First-principles data

Formula & Space group & Case & Theory & Remark & Result & experimental value \\
\hline
MnFeC2O6 & R32, No. 155 & superlattice with 2/2 periodicity & WC & not the ground state; doubtful: it includes the strain energy of another functional's geometry & E_f -1.20 eV atom⁻¹ & - \\
gallium selenide (GaSe) & - & ultrathin sheet, bilayer, parallel stacking, Se above a hollow site & PBE+D3(BJ) & - & EA 3.96 eV & - \\
Pb2GeSn & P-4m2, No. 115 & - & PBEsol & - & volume per atom 34.7 Å^3/atom & - \\
AsSbSe2Te & - & ultrathin sheet & HSE03 & doubtful & EA 4.57 eV & - \\
ScGaAlBP4 & P1, No. 1 & superlattice with 2/2 periodicity & RPBE & - & effective mass of electrons 0.44 m0 & - \\
RbLaHf2O6 & Amm2, No. 38 & - & PBE & - & effective mass of electrons 0.74 m0 & - \\
rutile titanium dioxide & - & - & PBEsol+U & - & volume per atom 10.5 Å^3/atom & volume = 10.41 Å³/atom (diffraction) \\
AgPtCuAl & P4/mmm, No. 123 & superlattice with 1/1 periodicity & PET-OMAD-S (machine-learned potential) & - & bulk modulus K 146 GPa & - \\
V2TaNbO8 & P-4m2, No. 115 & superlattice with 1/1 periodicity & CHGNet 0.3.0 (machine-learned potential) & - & bulk modulus K 133 GPa & - \\
LiAg & R-3m, No. 166 & superlattice with 2/2 periodicity & PBEsol & - & ρ 5.756 g/cm³; mean NN distance 2.743 Å; a-axis length 2.852 Å; c-axis length 28.21 Å; mean separation ⟨d⟩ between lithium and its 12 closest neighbors 2.881 Å; mean separation ⟨d⟩ between silver and its 12 closest neighbors 2.843 Å & LiAg (CsCl type, Pm-3m): density = 5.99 g/cm³ \\
SnGeSe2 & Cm & - & PBE & - & mean separation ⟨d⟩ between selenium and its 3 closest neighbors 2.792 Å & - \\
WSTe & P63mc, No. 186 & - & GW (G0W0 from PBE) & - & computed electronic band gap 0.80 eV & - \\
Mg3SbAs & P2/m, No. 10 & superlattice with 1/1 periodicity & HSE06@PBE & - & computed electronic band gap 0.88 eV & - \\
CuPt-ordered InGaP2 & R3m, No. 160 & - & MACE-MPA-0 (machine-learned potential) & - & volume per atom 23.9 Å^3/atom & - \\
Hf2MoWN4 & P-6m2, No. 187 & superlattice with 1/1 periodicity & LDA & - & mean density of states in a window of roughly ±0.4 eV centred on EF 0.454 states/eV per atom & - \\
AlInPAs & R3m, No. 160 & - & PBE & - & ρ 4.127 g/cm³; mean NN distance 2.453 Å; a-axis length 4.134 Å; c-axis length 20.20 Å; mean separation ⟨d⟩ between indium and its 4 closest neighbors 2.583 Å & - \\
Pt2GeSi & Pmn21, No. 31 & - & MACE-MPA-0 (machine-learned potential) & - & Voigt–Reuss–Hill shear modulus 53.76 GPa; Young's modulus (Voigt–Reuss–Hill average) 145.9 GPa; highest Γ-point phonon frequency of the simulation cell 355.0 cm-1 & - \\
MoAlN2 & P3m1 & - & SevenNet-l3i5 (machine-learned potential) & - & Voigt–Reuss–Hill shear modulus 58.18 GPa; Young's modulus (Voigt–Reuss–Hill average) 160.4 GPa; elastic stiffness constant C11 296.1 GPa; elastic stiffness constant C12 158.4 GPa; elastic stiffness constant C13 173.5 GPa; elastic stiffness constant C33 405.8 GPa & - \\
InGaS2 & - & ultrathin sheet & HSE06 & - & computed electronic band gap 2.97 eV & - \\
RbAu3PI & P3m1, No. 156 & - & AM05 & - & volume per atom 32.0 Å^3/atom & - \\
rutile hafnium oxide & - & - & TPSS & - & computed electronic band gap 4.22 eV & HfO2 (monoclinic, P21/c): band gap = 5.7 eV \\
LaYBr6 & P-6 & - & PBE & doubtful: it includes the strain energy of another functional's geometry & E_f -2.01 eV atom⁻¹ & - \\
Sb2SSeTe & - & ultrathin sheet, bilayer, parallel stacking, Te over Sb & PBE+D3(BJ) & doubtful & EA 5.53 eV & - \\
CdHg2STe2 & P3m1, No. 156 & - & SCAN & - & computed electronic band gap 0.00 eV & - \\